r2SCAN meta-GGA gives a neutral vacant barium site (Va_Ba) in tetragonal Ba2GeTe2F2 [#115] (28-site supercell) an average outward relaxation of the first-neighbor shell around the defect of 0.379 Å and a largest host-atom relaxation distance of 0.597 Å.
PET-OMAD-S (machine-learned potential) predicts that tetragonal Rb2TeCl2Br4 [#87] (remark: without LO-TO splitting) has a top zone-centre optical mode of 255 cm-1.
PET-OMAD-S (machine-learned potential) gives Pb substituting for Si in TcSi [P213] (1 in 16) a substitutional energy of 3.80 eV.
DFT (PBEsol) predicts that Mo substituting for V in NaCaVO4 [Cmcm] (1 in 4) has a net spin magnetisation per cell of 0.980 μ_B and a largest single-site spin moment (m_max) of 0.371 μ_B.
r2SCAN meta-GGA gives a neutral selenium-on-tellurium antisite defect (Se_Te) (next to 4 Cd) in monoclinic Cd5HgSe4Te2 [#8] (36-atom cell, μi = μi(pure element)) an energy of formation of -0.45 eV.
In experiments on Al2Si4O11 (P-1), the volume is 13.06 Å³/atom (diffraction). r2SCAN+D3(BJ) gives dehydroxylated pyrophyllite (Al2Si4O11) a volume per atom of 12.8 A^3/atom.
mBEEF predicts that a (100) slab of monoclinic BaO4 [#15] (slab thickness = 4.9 Å) has an IP of 4.76 eV.
HSE12 predicts that a (110) slab of tetragonal TiNb [#123] (slab thickness = 12.1 Å) has a calculated band-gap energy of 0.00 eV.